Within rev-vdW-DF2, As2 Cs1 Rh2 [I4/mmm, #139] is found to have a theoretical electronic band gap of 0.0 eV.
Within r²SCAN, Al2 Ge1 S1 [I-42d, #122] is found to have a theoretical electronic band gap of 1.5 eV.
Al1 O3 Sb1 [R-3, #148] was studied in DD-r2SCANH with spin-orbit coupling, where its theoretical electronic band gap equals 4.9 eV.
Within HSE06, Ca2 Ge3 O8 [C2/m, #12] is found to have a theoretical electronic band gap of 5.1 eV.
Ba1 O8 V3 [P2_1/m, #11] was studied in HSE06, where its theoretical electronic band gap equals 3.0 eV.
Within HSE06, cadmium cyanamide (CdCN2) [R-3m, #166] is found to have a theoretical electronic band gap of 3.6 eV.
Within HSE06, Ga8 O14 Si1 [Pmc2_1, #26] is found to have a theoretical electronic band gap of 4.1 eV.
cubic zinc peroxide was studied in G0W0 with spin-orbit coupling, where its theoretical electronic band gap equals 5.1 eV. In experiments on ZnO2 (Pa-3), the band gap is 4.6 eV (nanostructure, optical absorption).